Compound & Space group & Case & Method & Remark & Result & experimental value \\
\hline
NbB2 & - & (11-20) film, about 9 Å thick & DFT-PBE & - & density of states N(E) averaged over approximately E$_F$ ± 0.2 eV 0.310 states/eV per atom & - \\
zinc-blende GaP & F-43m & (110) surface, 11.7 Å film & PBE+D3 & - & EA 3.99 eV & electron affinity = 3.74 eV ((110) face, photoemission ionisation energy less the band gap) \\
B3 AlP & - & S$_{P}$, 1 in 16 & DFT-PBE & doubtful & total spin magnetic moment of the cell 0.097 μB; largest local magnetic moment (spin contribution) 0.001 μB & - \\
In5GaTe6 & - & sheet & DFT-PBEsol & - & EA 3.87 eV & - \\
rock salt AlN & - & - & DFT-PBE & - & volume 8.4 Å³ per atom & AlN (P63mc): volume = 10.43 Å³/atom (diffraction) \\
InAl$_2$P$_3$ & #44 & - & DFT-PBEsol & - & volume 21.9 Å³ per atom & - \\
SnSiGe2 & P-4m2 & In substituting for Sn, 1 in 8 & DFT-PBEsol & - & unit-cell parameter a 4.097 Å; unit cell dimension c 5.876 Å; avg. dopant–NN distance (4 neighbors) 2.580 Å; per-atom volume change ΔV/V$_0$ -0.177 % & - \\
Cd$_2$Hg$_4$S$_3$Te$_3$ & #156 & - & DFT-PBEsol & - & unit-cell parameter a 4.371 Å; unit cell dimension c 21.48 Å & - \\
ordered Zn$_2$Sn$_{0.5}$Si$_{0.5}$O$_4$ & #82 & neutral Cu$_{i}$, 28-atom cell, from the pure elements & DFT-PBEsol & - & defect formation energy 2.49 eV & - \\
Y$_2$BiO$_2$ & #139 & under -0.75% of biaxial strain in the (001) plane (on the ordered crystal's own axes) & DFT-PBEsol & - & density of states N(E) averaged over approximately E$_F$ ± 0.4 eV 0.120 states/eV per atom & - \\
PbSn4Se5 & I4/mmm & (100) surface, 6.3 Å film & DFT-PBEsol & - & surface energy per unit area 0.54 J m-2 & - \\
WMo$_5$ & #10 & - & DFT (r2SCAN) & - & density of states N(E) averaged over approximately E$_F$ ± 0.4 eV 0.558 states/eV per atom & - \\
BeGeAs$_2$ & #160 & - & DFT (LDA) & - & density of states N(E) averaged over approximately E$_F$ ± 0.2 eV 0.046 states/eV per atom & - \\
SnSi7 & Pm & neutral Si vacancy (site 6 of 14), 32-atom cell, Sn-rich & revPBE & doubtful: it includes the strain energy of another functional's geometry & defect formation energy 1.78 eV & - \\
HfWCN & #156 & neutral Va$_{N}$, 36-atom cell, from the pure elements & DFT (r2SCAN) & - & defect formation energy 3.85 eV & - \\
shandite (Ni$_3$Pb$_2$S$_2$) & - & - & AM05 & - & formation energy from the elements -0.33 eV per atom & - \\